Within HSEsol, the (0001) surface of β-Sn3N4 (P63/m) (3.5 Å film) is found to have a calculated smallest direct gap of 2.291 eV. Experiment gives bulk Sn3N4 (γ, spinel, Fd-3m) a band gap of 1.55 eV. Within PBEsol, ThCu2 (P6/mmm, #191) is found to have a density of states within about 0.2 eV of the Fermi level of 0.695 states/eV per atom and a mean Fermi velocity of 4.157 10⁵ m/s. Within PBE, a neutral Ga vacancy (site 3 of 3) in InGa3AlN5 (Cm) (30-atom cell) is found to have a net spin moment of the cell of 3 μB and a largest spin moment on one atom of 0.460 μB. InPb (I-4m2) was studied in PBEsol, where its calculated band gap equals 0.00 eV. In the lab, InPb (phase not stated) shows a band gap of 0 eV (a metal, no gap). Within PBE, the neutral magnesium self-interstitial (Mg_i) in Mg3Cu3As4 (P-43m, #215) (40-atom supercell, elemental reference states) is found to have a formation energy of -2.15 eV. Substitutional antimony on the germanium site (Sb_Ge) (site 3 of 4) in SiGe (Pmm2, #25) (1-in-12 replacement) was studied in LDA, where its lattice constant a equals 3.919 Å, its lattice constant b equals 11.79 Å, its lattice constant c equals 5.499 Å, its mean distance from the doped site to its 4 nearest neighbours equals 2.584 Å and its change in volume per atom equals 1.872 %. Within r2SCAN+SOC, a (010)-oriented surface of TaNbP2 (Pc, #7) (film 4.7 angstroms in thickness) (remark: doubtful: it includes the strain energy of another functional's geometry) is found to have a surface energy of 2.10 J/m². Within PBEsol, Ta substituting for Ti in SrTiO3 (P4/mmm) (under -0.75% of biaxial strain in the (001) plane, 1 in 8) is found to have a substitution energy of 0.68 eV. A (010)-oriented surface of Ag2CuSn (P21/m, #11) (film 9.1 angstroms in thickness) was studied in PBEsol, where its mean distance to the nearest neighbour equals 2.715 Å, its distance between the film's outermost nuclei equals 7.089 Å and its shortest distance between two atoms equals 2.634 Å. ScAlAs2 (R-3m, #166) was studied in optB86b-vdW (remark: doubtful: it includes the strain energy of another functional's geometry), where its formation energy equals -0.75 eV per atom. A neutral C vacancy (3-fold site) in WSiC2 (R3m) (28-atom cell) was studied in r²SCAN, where its mean outward shift of the defect site's first shell of neighbours equals -0.182 Å and its largest shift of a host atom equals 0.526 Å. A neutral oxygen-site vacancy (V_O) (next to 4 Al) in YAl3O6 (C2/m, #12) (30 atoms per supercell) was studied in HSE06@PBE, where its calculated widest gap near the Fermi level equals 4.038 eV and its calculated gap between filled and empty levels equals 4.038 eV. Within PBEsol, a neutral niobium antisite on the tungsten site (Nb_W) in Nb3WC4 (Pm-3m, #221) (32 atoms per supercell) is found to have a mean outward shift of the defect site's first shell of neighbours of 0.020 Å and a largest shift of a host atom of 0.020 Å. Within HSE06@PBE, a nanosheet of cadmium(II) chloride (CdCl2) (R-3m, #166) (1L) is found to have a calculated band gap of 5.28 eV. In experiments on bulk CdCl2 (R-3m), the band gap is 6.4 eV (single crystal, near-normal-incidence reflectance). Within PET-OMat-S (machine-learned potential), titania (TiO2) (P3121, #152) is found to have a volume of 20.2 Å³ per atom. In experiments on TiO2 (P42/mnm), the volume is 10.40 Å³/atom (diffraction). Within LDA, Sc4Ir7Si6 (Im-3m, #229) is found to have a density of states within about 0.4 eV of the Fermi level of 0.445 states/eV per atom.